tetragonal Na3Bi2O2F5 in I4/mmm was studied in DD-r²SCANH with spin-orbit coupling, where its excess of the least direct gap over the band gap by DD-r2SCANH equals 0.21 eV.

NaOsO3 in Pnma was studied in r²SCAN+rVV10, where its computed band gap equals 0.58 eV. As measured, it has a band gap of 0.1 eV (extrapolated to 0 K, by optical conductivity).

Within DFT-r2SCAN, NaNi4Sb2 in R-3m is found to have a volume of 17.5 Å³/atom.

orthorhombic RbHgScF6 in Pmmm was studied in r²SCAN+rVV10, where its volume equals 19.1 Å³/atom.